Q: What does PET-MAD-S 1.6 (machine-learned potential) give for Sb2SeTe2 in P21/m?
A: The Voigt–Reuss–Hill shear modulus is 13.14 GPa, the modulus of elasticity (Hill average) is 32.09 GPa, the Hill-averaged Poisson ratio is 0.221, the speed of sound (longitudinal, polycrystalline) is 2.492 km s⁻¹, the aggregate shear-wave velocity V_S is 1.492 km s⁻¹ and the θ_D from the mean sound velocity is 154.0 K.

Q: What does PET-MAD-S 1.6+D3(BJ) (machine-learned potential) give for BiSb3Se3Te3 in Cm, monoclinic?
A: The Voigt–Reuss–Hill shear modulus is 17.89 GPa and the modulus of elasticity (Hill average) is 45.22 GPa.

Task: estimate the MACE-MPA-0 (machine-learned potential) result for GePb2SiC3Sn in Pmm2, orthorhombic.
Answer: Voigt–Reuss–Hill shear modulus 34.12 GPa, modulus of elasticity (Hill average) 90.52 GPa, highest Gamma-point phonon wavenumber of the calculated cell 577.9 1/cm, energy relative to the composition-weighted average of GeSi3C3Sn and GePb3C3Sn in their Pmm2 forms 28.72 meV per atom, Hill-averaged Poisson ratio 0.327 and speed of sound (longitudinal, polycrystalline) 4.214 km s⁻¹

Q: What does DFT (LDA) give for Ge4SSe2Te in Pm?
A: The Voigt–Reuss–Hill shear modulus is 24.53 GPa, the modulus of elasticity (Hill average) is 62.22 GPa and the Hill-averaged Poisson ratio is 0.268.

Task: estimate the MEAM (force field) result for Ni3Al4 in C2/m (remark: doubtful: it relaxed to a cell whose proportions differ from the given one's by over 8%).
Answer: Voigt–Reuss–Hill shear modulus 45.68 GPa, modulus of elasticity (Hill average) 120.8 GPa, Hill-averaged Poisson ratio 0.323, speed of sound (longitudinal, polycrystalline) 6.010 km s⁻¹, aggregate shear-wave velocity V_S 3.076 km s⁻¹ and θ_D from the mean sound velocity 426.1 K

Task: estimate the DFT (r2SCAN) result for antifluorite potassium selenide.
Answer: Voigt–Reuss–Hill shear modulus 8.76 GPa, modulus of elasticity (Hill average) 22.55 GPa, C11 30.56 GPa, C12 11.28 GPa and C44 8.23 GPa

Q: What does MACE-MPA-0 (machine-learned potential) give for SnC3Si20 in P3m1?
A: The Voigt–Reuss–Hill shear modulus is 34.15 GPa, the modulus of elasticity (Hill average) is 89.70 GPa, the C11 is 122.6 GPa, the C12 is 58.70 GPa, the C13 is 51.39 GPa and the C33 is 154.7 GPa.

Task: estimate the SevenNet-0+D3(BJ) (machine-learned potential) result for SiGe3N4O2 in P1, triclinic.
Answer: Voigt–Reuss–Hill shear modulus 59.62 GPa, modulus of elasticity (Hill average) 142.3 GPa, highest Gamma-point phonon wavenumber of the calculated cell 937.4 1/cm, energy relative to the composition-weighted average of Ge2N2O and Si2N2O in their Cmc21 forms 1.983 meV per atom, Hill-averaged Poisson ratio 0.193 and speed of sound (longitudinal, polycrystalline) 6.136 km s⁻¹

Q: What does PET-MAD-S 1.6 (machine-learned potential) give for Ag4TiS4 in I-42m?
A: The Voigt–Reuss–Hill shear modulus is 13.97 GPa, the modulus of elasticity (Hill average) is 37.96 GPa, the C11 is 80.73 GPa, the C12 is 43.77 GPa, the C13 is 32.77 GPa and the C33 is 45.92 GPa.

Task: estimate the SevenNet-l3i5 (machine-learned potential) result for Sr2Cs5Sb3 in I4/mmm, tetragonal.
Answer: Voigt–Reuss–Hill shear modulus 5.53 GPa, modulus of elasticity (Hill average) 14.35 GPa, C11 20.03 GPa, C12 10.44 GPa, C13 6.86 GPa and C33 18.13 GPa

Q: What does PET-MAD-S 1.6 (machine-learned potential) give for B1 sodium hydride?
A: The Voigt–Reuss–Hill shear modulus is 21.06 GPa, the modulus of elasticity (Hill average) is 46.69 GPa, the C11 is 44.80 GPa, the C12 is 7.40 GPa, the C44 is 22.80 GPa and the Hill-averaged Poisson ratio is 0.108.

Task: estimate the PBEsol+D3 result for zinc-blende GaSb in F-43m.
Answer: Voigt–Reuss–Hill shear modulus 31.71 GPa, modulus of elasticity (Hill average) 79.19 GPa, C11 81.85 GPa, C12 37.83 GPa, C44 40.50 GPa and Hill-averaged Poisson ratio 0.249
Measurements on GaSb (F-43m) find a shear modulus of 34.2 GPa (isotropic average of measured elastic constants), a Young's modulus of 76 GPa (sphalerite), a C11 of 88.4 GPa (cubic, single crystal), a C12 of 40.3 GPa (at 298 K, from ultrasonic wave velocities), a C44 of 43.3 GPa (zincblende, single crystal) and a Poisson's ratio of 0.3 (sphalerite).

Q: What does RPBE give for WCrCa2O8 in I-4m2, tetragonal?
A: The Voigt–Reuss–Hill shear modulus is 24.87 GPa, the modulus of elasticity (Hill average) is 66.33 GPa and the highest Gamma-point phonon wavenumber of the calculated cell is 937.2 1/cm.

Q: What does GFN1-xTB (tight binding) give for Ti5C2N3 in I4/mmm, tetragonal?
A: The Voigt–Reuss–Hill shear modulus is 124.4 GPa, the modulus of elasticity (Hill average) is 320.6 GPa, the C11 is 413.8 GPa, the C12 is 174.9 GPa, the C13 is 168.4 GPa and the C33 is 424.5 GPa.
Experiment gives TiC0.40N0.60 (rocksalt (B1), Fm-3m) a shear modulus of 200 GPa (ceramic, 300 K, surface Brillouin scattering) and a Young's modulus of 473 GPa (ceramic, 296 K, surface Brillouin scattering).

Q: What does PET-OMat-S (machine-learned potential) give for Ga2ZnLi3Na3 in Cm, monoclinic (remark: doubtful)?
A: The Voigt–Reuss–Hill shear modulus is 6.16 GPa, the modulus of elasticity (Hill average) is 16.71 GPa, the highest Gamma-point phonon wavenumber of the calculated cell is 295.9 1/cm, the energy relative to the composition-weighted average of Na6ZnGa2 and Li6ZnGa2 in their C2/m forms is 46.19 meV per atom, the Hill-averaged Poisson ratio is 0.356 and the speed of sound (longitudinal, polycrystalline) is 3.368 km s⁻¹.

Q: What does PET-OMat-S (machine-learned potential) give for Zn2MnCd3O6 in Cm, monoclinic?
A: The Voigt–Reuss–Hill shear modulus is 24.69 GPa, the modulus of elasticity (Hill average) is 68.62 GPa, the highest Gamma-point phonon wavenumber of the calculated cell is 487.1 1/cm, the energy relative to the composition-weighted average of CdZnO2 and CdMnO2 in their Cm forms is -5.347 meV per atom, the Hill-averaged Poisson ratio is 0.390 and the speed of sound (longitudinal, polycrystalline) is 4.871 km s⁻¹.